Simulation summary

We ran PBE on rhombohedral BaTiO₃ in R3m (under biaxial strain of +2.4% in the (0001) plane) (remark: without LO-TO splitting) and found that its highest zone-center phonon frequency is 534 cm-1. As measured, unstrained BaTiO3 (R3m) has a highest zone-centre phonon of 522 cm⁻¹ (single crystal, Raman scattering).

We ran HSE06@PBE on Ge2SnSiO8 in Pm (-1% biaxial strain in the (001) plane) and found that its theoretical smallest direct gap is 3.750 eV.

When Fe₂GeSi in P2₁ is calculated with r2SCAN, the density of states within about 0.2 eV of the Fermi level is 0.775 states/eV per atom, the spin polarisation near the Fermi level is -51.09 % and the largest spin moment on one atom is 1.526 μB.

We ran PBE on In₂GaAlAs₄ in Cm and found that its volume is 26 Å³/atom.

When Sc₅InN₆ in P4/mmm is calculated with PET-OMat-S+D3(BJ) (machine-learned potential), the volume is 11 Å³/atom.

We ran PBEsol on a nanosheet of VS₂ (-3% in-plane uniaxial strain perpendicular to the shortest lattice vector) and found that its net magnetic moment is 0.3 μB/atom.

When ZnSc2S2Se2 in Cmm2 is calculated with LDA, the bulk modulus is 37 GPa.

We ran revPBE on Ca₅Ge₃H in I4/mcm (remark: doubtful: it includes the strain energy of another functional's geometry) and found that its formation energy is -0.6 eV/atom.

When Ga₂PAs in Cm (+1.6% uniaxial deformation along [001], cell otherwise fixed) is calculated with HSE06@PBE, the theoretical smallest direct gap is 1.674 eV. As measured, GaP0.5As0.5 (alloy, F-43m) has a smallest direct gap of 2.04 eV (polycrystal, 1e+17 carriers per cm³, 300 K, electroreflectance).

When PbAl₂TiO₆ in I4̄2m (under 20 GPa pressure) is calculated with PBE, the lattice constant a is 5.076 Å, the lattice constant c is 7.335 Å, the density is 7.118 g/cm³, the mean distance to the nearest neighbour is 1.938 Å, the shortest distance from O to its first shell of neighbours is 1.834 Å and the longest distance from O to its first shell of neighbours is 1.982 Å.

When YSc₄GaN₆ in C2 is calculated with PBEsol (remark: doubtful: it includes the strain energy of another functional's geometry), the formation energy is -1.7 eV/atom.

We ran GW (G0W0@PBE) on SnSiO₄ in I4̄ and found that its theoretical band gap is 5.8 eV.